DFT results

At the Boltzmann equation in r²SCAN level, chalcopyrite AISe shows a fractional contribution of intermode tunnelling to κ_ph at room temperature from the phonon Boltzmann equation in r2SCAN of 13.56 %, a ratio of largest to smallest principal lattice thermal conductivity at room temperature from the phonon Boltzmann equation at the r²SCAN level of 1.05, a r2SCAN BTE phonon thermal conductivity κ_ph in the direction of poorest heat conduction at room temperature of 0.80 W m-1 K-1, a r2SCAN BTE mode-averaged phonon linewidth normalized by frequency at room temperature of 6.37 %, an average lattice thermal conductivity at room temperature from the Boltzmann transport equation with r2SCAN of 0.82 W m-1 K-1 and a direction-averaged κ_L (r2SCAN, 300 K, 20 nm grains) of 0.463 W m-1 K-1. As measured, AgInSe2 (I-42d) has a thermal conductivity of 3 W/(m K) (chalcopyrite, 300 K).
At the Boltzmann equation in r²SCAN level, pyrite-type SiN2 shows a fractional contribution of intermode tunnelling to κ_ph at room temperature from the phonon Boltzmann equation in r2SCAN of 0.37 %, a ratio of largest to smallest principal lattice thermal conductivity at room temperature from the phonon Boltzmann equation at the r²SCAN level of 1.00, a r2SCAN BTE phonon thermal conductivity κ_ph in the direction of poorest heat conduction at room temperature of 216.65 W m-1 K-1, a r2SCAN BTE mode-averaged phonon linewidth normalized by frequency at room temperature of 0.14 % and a r2SCAN direction-averaged lattice thermal conductivity κ_L at room temperature of 216.7 W m-1 K-1.
According to Boltzmann equation in r²SCAN+rVV10, Mg2CdZn2S5 in I-4m2 has a fractional contribution of intermode tunnelling to κ_ph at room temperature from the phonon Boltzmann equation in r2SCAN of 1.86 %, a ratio of largest to smallest principal lattice thermal conductivity at room temperature from the phonon Boltzmann equation at the r²SCAN level of 1.72, a r2SCAN BTE phonon thermal conductivity κ_ph in the direction of poorest heat conduction at room temperature of 6.20 W m-1 K-1, a r2SCAN BTE mode-averaged phonon linewidth normalized by frequency at room temperature of 1.41 % and an average κ_lat (r2SCAN+vdW, 300 K) of 9.2 W m-1 K-1.
At the Boltzmann equation in r²SCAN+rVV10 level, zinc-blende ZnS in F-43m shows a fractional contribution of intermode tunnelling to κ_ph at room temperature from the phonon Boltzmann equation in r2SCAN of 1.14 %, a ratio of largest to smallest principal lattice thermal conductivity at room temperature from the phonon Boltzmann equation at the r²SCAN level of 1.00, a r2SCAN BTE phonon thermal conductivity κ_ph in the direction of poorest heat conduction at room temperature of 38.61 W m-1 K-1, a r2SCAN BTE mode-averaged phonon linewidth normalized by frequency at room temperature of 1.53 % and an average κ_lat (r2SCAN+vdW, 300 K) of 38.6 W m-1 K-1. Experiment gives it a thermal conductivity of 26.5 W/(m K) (zincblende, 273 K).
According to Boltzmann equation in r²SCAN, Zn3Ta2O8 in C2/c has a fractional contribution of intermode tunnelling to κ_ph at room temperature from the phonon Boltzmann equation in r2SCAN of 6.99 %, a ratio of largest to smallest principal lattice thermal conductivity at room temperature from the phonon Boltzmann equation at the r²SCAN level of 1.29, a r2SCAN BTE phonon thermal conductivity κ_ph in the direction of poorest heat conduction at room temperature of 4.99 W m-1 K-1, a r2SCAN BTE mode-averaged phonon linewidth normalized by frequency at room temperature of 2.10 %, an average lattice thermal conductivity at room temperature from the Boltzmann transport equation with r2SCAN of 5.60 W m-1 K-1 and a direction-averaged κ_L (r2SCAN, 300 K, 20 nm grains) of 1.87 W m-1 K-1.
At the Boltzmann equation in r²SCAN level, powellite (calcium molybdenum oxide) shows a fractional contribution of intermode tunnelling to κ_ph at room temperature from the phonon Boltzmann equation in r2SCAN of 10.90 %, a ratio of largest to smallest principal lattice thermal conductivity at room temperature from the phonon Boltzmann equation at the r²SCAN level of 1.09, a r2SCAN BTE phonon thermal conductivity κ_ph in the direction of poorest heat conduction at room temperature of 3.29 W m-1 K-1, a r2SCAN BTE mode-averaged phonon linewidth normalized by frequency at room temperature of 2.43 % and a r2SCAN direction-averaged lattice thermal conductivity κ_L at room temperature of 3.49 W m-1 K-1. Experimentally, it has a thermal conductivity of 0.04 W/(cm K) (scheelite, single crystal).
According to Boltzmann equation in r²SCAN, delafossite copper(I) gallium oxide in R-3m has a fractional contribution of intermode tunnelling to κ_ph at room temperature from the phonon Boltzmann equation in r2SCAN of 0.48 %, a smallest principal value of the lattice thermal conductivity tensor at room temperature calculated with the r²SCAN functional of 23.1 W m-1 K-1 and a r2SCAN BTE mode-averaged phonon linewidth normalized by frequency at room temperature of 1.71 %.
At the Boltzmann equation in r²SCAN+rVV10 level, HoHBr2 in P63/mmc shows a fractional contribution of intermode tunnelling to κ_ph at room temperature from the phonon Boltzmann equation in r2SCAN of 0.00 %, a ratio of largest to smallest principal lattice thermal conductivity at room temperature from the phonon Boltzmann equation at the r²SCAN level of 13.55, a smallest principal value of the lattice thermal conductivity tensor at room temperature from r²SCAN with van der Waals interactions of 1.04 W m-1 K-1, a mean relative phonon linewidth at room temperature (dispersion-corrected r2SCAN) of 0.8 % and an average lattice thermal conductivity at room temperature from the Boltzmann transport equation with r2SCAN of 9.70 W m-1 K-1.
At the Boltzmann equation in r²SCAN level, Na4TeO5 in P-1 shows a fractional contribution of intermode tunnelling to κ_ph at room temperature from the phonon Boltzmann equation in r2SCAN of 34.38 %, a ratio of the largest to the smallest principal lattice thermal conductivity at room temperature calculated with r2SCAN of 1.16, a smallest principal value of the lattice thermal conductivity tensor at room temperature calculated with the r²SCAN functional of 1.23 W m-1 K-1, a mode-averaged phonon linewidth normalized by frequency at room temperature with the r2SCAN meta-GGA of 5.6 % and an average lattice thermal conductivity at room temperature from the Boltzmann transport equation with r2SCAN of 1.31 W m-1 K-1.
According to Boltzmann equation in r²SCAN+rVV10, 2H-stannic sulfide in P-3m1 has a fractional contribution of intermode tunnelling to κ_ph at room temperature from the phonon Boltzmann equation in r2SCAN of 0.75 %, a ratio of largest to smallest principal lattice thermal conductivity at room temperature from the phonon Boltzmann equation at the r²SCAN level of 6.95, a smallest principal value of the lattice thermal conductivity tensor at room temperature from r²SCAN with van der Waals interactions of 2.324 W m-1 K-1, a mean relative phonon linewidth at room temperature (dispersion-corrected r2SCAN) of 1.9 % and an average lattice thermal conductivity at room temperature from the Boltzmann transport equation with r2SCAN of 11.54 W m-1 K-1. In the lab, SnS2 (P-3m1) shows a thermal conductivity of 3.45 W/(m K) (nanostructure, 16 nm, in the basal plane, 295 K, microfabricated thermoelectric measurement platform).
At the Boltzmann equation in r²SCAN+rVV10 level, CdGa4As4S in R3m shows a fractional contribution of intermode tunnelling to κ_ph at room temperature from the phonon Boltzmann equation in r2SCAN of 0.71 %, a ratio of largest to smallest principal lattice thermal conductivity at room temperature from the phonon Boltzmann equation at the r²SCAN level of 2.09, a r2SCAN BTE phonon thermal conductivity κ_ph in the direction of poorest heat conduction at room temperature of 9.19 W m-1 K-1, a r2SCAN BTE mode-averaged phonon linewidth normalized by frequency at room temperature of 0.72 %, an average lattice thermal conductivity at room temperature from the Boltzmann transport equation with r2SCAN of 15.84 W m-1 K-1 and an orientationally averaged lattice contribution to the thermal conductivity for a crystallite size of 20 nm at room temperature (vdW-corrected r2SCAN) of 3.79 W m-1 K-1.
According to Boltzmann equation in r²SCAN, aluminium orthovanadate (AlVO4) in P-1 has a fractional contribution of intermode tunnelling to κ_ph at room temperature from the phonon Boltzmann equation in r2SCAN of 8.01 %, a ratio of the largest to the smallest principal lattice thermal conductivity at room temperature calculated with r2SCAN of 1.35, a smallest principal value of the lattice thermal conductivity tensor at room temperature calculated with the r²SCAN functional of 6.83 W m-1 K-1, a mode-averaged phonon linewidth normalized by frequency at room temperature with the r2SCAN meta-GGA of 1.3 % and an average lattice thermal conductivity at room temperature from the Boltzmann transport equation with r2SCAN of 8.08 W m-1 K-1.
According to Boltzmann equation in r²SCAN, NaGeTe2 in P-1 has a fractional contribution of intermode tunnelling to κ_ph at room temperature from the phonon Boltzmann equation in r2SCAN of 13.42 %, a ratio of largest to smallest principal lattice thermal conductivity at room temperature from the phonon Boltzmann equation at the r²SCAN level of 3.08, a r2SCAN BTE phonon thermal conductivity κ_ph in the direction of poorest heat conduction at room temperature of 0.44 W m-1 K-1, a r2SCAN BTE mode-averaged phonon linewidth normalized by frequency at room temperature of 3.55 % and a r2SCAN direction-averaged lattice thermal conductivity κ_L at room temperature of 0.763 W m-1 K-1.
At the Boltzmann equation in r²SCAN level, 4H-carborundum shows a fractional contribution of intermode tunnelling to κ_ph at room temperature from the phonon Boltzmann equation in r2SCAN of 0.08 %, a ratio of largest to smallest principal lattice thermal conductivity at room temperature from the phonon Boltzmann equation at the r²SCAN level of 1.26, a r2SCAN BTE phonon thermal conductivity κ_ph in the direction of poorest heat conduction at room temperature of 341.73 W m-1 K-1, a r2SCAN BTE mode-averaged phonon linewidth normalized by frequency at room temperature of 0.13 % and a r2SCAN direction-averaged lattice thermal conductivity κ_L at room temperature of 400.3 W m-1 K-1. Experiment gives it a thermal conductivity of 5 W/(cm K) (4H).
According to Boltzmann equation in r²SCAN+rVV10, Zn2Si2As3P in C2 has a fractional contribution of intermode tunnelling to κ_ph at room temperature from the phonon Boltzmann equation in r2SCAN of 0.26 %, a ratio of largest to smallest principal lattice thermal conductivity at room temperature from the phonon Boltzmann equation at the r²SCAN level of 1.11, a r2SCAN BTE phonon thermal conductivity κ_ph in the direction of poorest heat conduction at room temperature of 20.58 W m-1 K-1, a r2SCAN BTE mode-averaged phonon linewidth normalized by frequency at room temperature of 0.62 % and an average κ_lat (r2SCAN+vdW, 300 K) of 21.65 W m-1 K-1.
At the Boltzmann equation in r²SCAN+D4 level, Ge2SiAs3 in C2/m shows a fractional contribution of intermode tunnelling to κ_ph at room temperature from the phonon Boltzmann equation in r2SCAN of 0.00 %, an average lattice thermal conductivity at room temperature from the Boltzmann transport equation with r2SCAN of 18.03 W m-1 K-1, a mean relative phonon linewidth at room temperature (dispersion-corrected r2SCAN) of 0.4 %, a r2SCAN BTE phonon thermal conductivity κ_ph in the direction of poorest heat conduction at room temperature of 2.04 W m-1 K-1 and a lattice thermal conductivity anisotropy κ_max/κ_min at room temperature (dispersion-corrected r2SCAN) of 18.5.